{"compound": "Al₂BN₃", "space_group": "P3m1", "method": "SCAN", "V/N [Å^3/atom]": 9}
{"compound": "InSc₃O₆", "space_group": "R3̄", "method": "PBE", "ΔHf [eV atom⁻¹]": -3.0}
{"compound": "ordered W₀.₇₅Mo₀.₂₅O₃", "space_group": "Amm2", "system": "+2.4% [010] uniaxial strain", "method": "r2SCAN", "maximum first-shell O–neighbour separation r_max [angstrom]": 1.909, "strain averaged over the two transverse directions [%]": -0.890}
{"compound": "ordered Zr₀.₅Ti₀.₅O₂", "space_group": "I4̄m2", "system": "-1.5% [001] uniaxial strain", "method": "GW (G0W0@PBEsol)", "calculated energy band gap [eV]": 3.7, "experiment": "unstrained Zr0.5Ti0.5O2 (alloy, Pbcn): band gap = 3.65 eV (diffuse reflectance at room temperature)"}
{"compound": "AgAuSn", "space_group": "I4mm", "method": "PBEsol", "V/N [Å^3/atom]": 19}
{"compound": "Zr₂WVN₄", "space_group": "Cm", "method": "PBEsol", "average DOS within approximately ±0.2 eV of the Fermi level [states/eV per atom]": 0.401}
{"compound": "MgAg₂GeTe₄", "space_group": "I4̄", "method": "LDA", "remark": "doubtful: it includes the strain energy of another functional's geometry", "ΔHf [eV atom⁻¹]": -0.2}
{"compound": "TaVCN", "space_group": "R3m", "system": "at the lattice parameters of TaNbCN", "method": "PBEsol", "average DOS within approximately ±0.2 eV of the Fermi level [states/eV per atom]": 0.496, "avg. Fermi velocity vF [10⁵ m/s]": 4.120}
{"compound": "ordered Mg₀.₂₅Cd₀.₂₅Zn₀.₅O", "space_group": "Pm", "method": "MACE-MPA-0 (machine-learned potential)", "bulk modulus B [GPa]": 98}
{"compound": "Sc₄CrB₃", "space_group": "P6₃/mmc", "method": "PBE", "ΔHf [eV atom⁻¹]": 0.2}
{"compound": "NaLaHfZrO₆", "space_group": "I4̄", "method": "SCAN", "calculated minimum direct band gap [eV]": 4.426}
{"compound": "NbO₂", "space_group": "C2/m", "system": "-4.5% [001] uniaxial strain", "method": "PBE", "maximum first-shell O–neighbour separation r_max [angstrom]": 2.150, "strain averaged over the two transverse directions [%]": 1.311}
{"compound": "Fe3Ge", "space_group": "Pm-3m", "method": "PBE", "density [g/cc]": 8.183, "mean nearest-neighbour distance [angstrom]": 2.583, "lattice parameter a [angstrom]": 3.653, "average distance from the Ge site to its 12 nearest neighbors [angstrom]": 2.583, "experiment": "a = 3.66 Å (cubic L1_2 (ε1))"}
{"compound": "BaPdZnAs₂", "space_group": "C2/m", "system": "under biaxial strain of +0.8% in the (001) plane", "method": "PW91", "average DOS within approximately ±0.2 eV of the Fermi level [states/eV per atom]": 0.468}
{"compound": "Rb2Bi2Mn2O7", "space_group": "P-3m1", "method": "PBE+U", "lattice parameter a [angstrom]": 6.159, "cell length c [angstrom]": 8.606}
{"compound": "ScTiCu2", "space_group": "P4/mmm", "system": "-3.6% biaxial strain in the (001) plane", "method": "r2SCAN", "total magnetic moment per atom [μB per atom]": 0.2}
{"compound": "CoNi₂Si₆", "space_group": "Immm", "method": "LDA", "ΔHf [eV atom⁻¹]": -0.5}
{"compound": "Si₂GeO₆", "space_group": "C2", "system": "under biaxial strain of -1% in the (001) plane", "method": "rigid-ion Morse (force field)", "strain energy Es [meV atom⁻¹]": 0.656, "direction-averaged in-plane stress σip (positive for tension) [GPa]": -0.768}
{"compound": "ilmenite-type CaSnO₃", "system": "6 GPa", "method": "HSE06@PBE", "calculated minimum direct band gap [eV]": 5.269}
{"compound": "ScMo₂Cr", "space_group": "P2/m", "system": "under biaxial strain of +2% in the (100) plane", "method": "PBEsol", "lattice parameter a [angstrom]": 2.693, "cell parameter along the b axis [angstrom]": 4.394, "cell length c [angstrom]": 5.319, "density [g/cc]": 7.747, "mean nearest-neighbour distance [angstrom]": 2.672, "shortest Cr–neighbor distance in the first coordination shell [angstrom]": 2.664}
{"compound": "NaCl-type SnS", "method": "PET-MAD-S 1.6 (machine-learned potential)", "remark": "doubtful: it includes the strain energy of another functional's geometry", "ΔHf [eV atom⁻¹]": -0.4, "experiment": "SnS (Pnma): formation enthalpy = -100.42 kJ/mol (298 K)"}
{"compound": "BaO₂", "space_group": "Cmmm", "method": "PBEsol", "V/N [Å^3/atom]": 16, "experiment": "BaO2 (I4/mmm): volume = 16.33 Å³/atom (diffraction)"}
{"compound": "LuScO₃", "space_group": "P3m1", "method": "LDA (VWN)", "calculated minimum direct band gap [eV]": 3.925}
{"compound": "ordered Ga₀.₅Al₀.₅N", "space_group": "R3m", "system": "+1.5% [112̄0] uniaxial strain", "method": "PBEsol", "strain energy Es [meV atom⁻¹]": 2.178, "uniaxial stress (+ tensile, − compressive) [GPa]": 4.293}
{"compound": "PdCuSn₂", "space_group": "P3̄m1", "method": "PBEsol", "ΔHf [eV atom⁻¹]": -0.3}
{"compound": "HfSn3S4O4", "space_group": "Cmmm", "method": "PBEsol", "average DOS within approximately ±0.4 eV of the Fermi level [states/eV per atom]": 0.158}
{"compound": "Ga₅AlN₆", "space_group": "R3", "system": "-1% [0001] uniaxial strain", "method": "PBEsol", "calculated minimum direct band gap [eV]": 2.299}
{"compound": "CsCl-type MgLu", "method": "LDA", "calculated energy band gap [eV]": 0.0}
{"compound": "ordered Hf₀.₆Ti₀.₄N", "space_group": "R3̄m", "method": "revPBE", "average DOS within approximately ±0.2 eV of the Fermi level [states/eV per atom]": 0.359}
{"compound": "ordered Ge₁.₅Si₁.₅N₄", "space_group": "C2", "system": "uniaxial [001] strain of +2.4%, laterally clamped", "method": "LDA", "remark": "doubtful", "hole effective mass mh* harmonically averaged over directions [m_0]": 1.323}
{"compound": "Sc₂AlN₃", "space_group": "P3̄m1", "system": "+1% [11̄00] uniaxial strain", "method": "rSCAN", "V/N [Å^3/atom]": 10}
{"compound": "AlCo3", "space_group": "Pm-3m", "method": "r2SCAN", "average DOS within approximately ±0.2 eV of the Fermi level [states/eV per atom]": 0.552, "avg. Fermi velocity vF [10⁵ m/s]": 3.158, "spin polarization near the Fermi level [%]": -38.61, "largest on-site spin moment [μB]": 1.574}